DFT results

At the r²SCAN+rVV10 level, CaTe2 [P4/nmm] shows a formation energy from the elements of -1.1 eV per atom.
At the DFT-PBEsol level, Ba1 Ga1 Na1 Ni1 [Cmcm] shows a formation energy from the elements of -0.2 eV per atom.
According to r²SCAN+rVV10, PbCl2-type BaBrCl has a formation energy from the elements of -2.8 eV per atom.
At the DFT-r2SCAN level, Al1 Co1 Fe3 Ti3 [Pmm2] shows a formation energy from the elements of -0.3 eV per atom.
At the DFT-r2SCAN level, Al1 Be1 N2 Na1 [P2/m] shows a formation energy from the elements of -1.1 eV per atom.
According to DFT-r2SCAN, Al1 Ge1 Li1 Pt1 [F$\bar{4}$3m] has a formation energy from the elements of -0.6 eV per atom.
According to DFT-r2SCAN, Nb1 Se2 Sn1 [P6$_{3}$/mmc] has a formation energy from the elements of -0.8 eV per atom.
According to r²SCAN+rVV10, LaCu4PO [P-3] has a formation energy from the elements of -1.0 eV per atom.
According to r²SCAN+rVV10, Al1 As2 Cs2 Rb1 [Ibam] has a formation energy from the elements of -0.7 eV per atom.
At the DFT-r2SCAN level, Cs1 Cu1 K2 Si4 [Ama2] shows a formation energy from the elements of -0.1 eV per atom.
According to r²SCAN+rVV10, Pd1 S1 Sn1 [P2$_{1}$3] has a formation energy from the elements of -0.6 eV per atom.
According to DFT-r2SCAN, Al2 Ru2 Si1 [I4/mmm] has a formation energy from the elements of -0.7 eV per atom.
At the DFT-r2SCAN level, Ba2 H6 Mn1 Na1 [Fm$\bar{3}$m] shows a formation energy from the elements of -0.4 eV per atom.
At the DFT-PBE level, Ba1 Na1 Sb1 [P6$_{3}$/mmc] shows a formation energy from the elements of -0.8 eV per atom.
According to DFT-r2SCAN, Be1 Mg1 Si1 [P4/nmm] has a formation energy from the elements of 0.0 eV per atom.
At the DFT-r2SCAN level, Mg1 Na1 Pd2 Sb2 [P$\bar{4}$m2] shows a formation energy from the elements of -0.5 eV per atom.
According to r²SCAN+rVV10, Cl1 I2 Rb1 [R3m] has a formation energy from the elements of -1.1 eV per atom.
According to DFT-PBEsol, La4 Sb3 [I4/mmm] has a formation energy from the elements of -1.1 eV per atom. In experiments on La4 Sb3 (I-43d), the formation enthalpy is -832.1 kJ/mol (300 K, direct-reaction isoperibol calorimetry).
According to DFT-r2SCAN, Cd1 Pt2 Zn1 [P4/mmm] has a formation energy from the elements of -0.5 eV per atom.
At the r²SCAN+U+rVV10 level, Au1 Cr1 O2 [P6$_{3}$/mmc] shows a formation energy from the elements of -1.6 eV per atom.
According to DFT-PBEsol, Rh1 Sn1 Sr1 [Pnma] has a formation energy from the elements of -0.6 eV per atom.
According to r²SCAN+rVV10, O2 Sb1 [Pnna] has a formation energy from the elements of -1.6 eV per atom. In experiments on Sb2O4 (phase not stated), the formation enthalpy is -907.5 kJ/mol (298 K).
According to r²SCAN+D4, HfNI [R-3m] has a formation energy from the elements of -1.6 eV per atom.
At the DFT-r2SCAN level, I2 Mg1 O6 [P2$_{1}$] shows a formation energy from the elements of -1.0 eV per atom.
At the HSE06+D3 level, Lu3SCl7 [P3m1] shows a formation energy from the elements of -2.5 eV per atom.
According to DFT-r2SCAN, Bi1 Nb1 O4 [I4$_{1}$/a] has a formation energy from the elements of -2.3 eV per atom.
At the DFT-r2SCAN level, Bi1 O6 Sb1 Sn1 [P312] shows a formation energy from the elements of -1.6 eV per atom.
According to r²SCAN+rVV10, Br2 Pd1 Pt1 S1 [Cm] has a formation energy from the elements of -0.4 eV per atom.
At the r²SCAN+rVV10 level, F6 Na1 P1 [P1] shows a formation energy from the elements of -3.0 eV per atom.
At the r²SCAN+D4 level, Br1 S1 Sb1 [P2$_{1}$/m] shows a formation energy from the elements of -0.5 eV per atom.
According to DFT-r2SCAN, B1 Hf6 Sn2 [P$\bar{6}$2m] has a formation energy from the elements of -0.5 eV per atom.
At the r²SCAN+rVV10 level, Ba1 Bi1 Pt1 [P6$_{3}$/mmc] shows a formation energy from the elements of -0.9 eV per atom.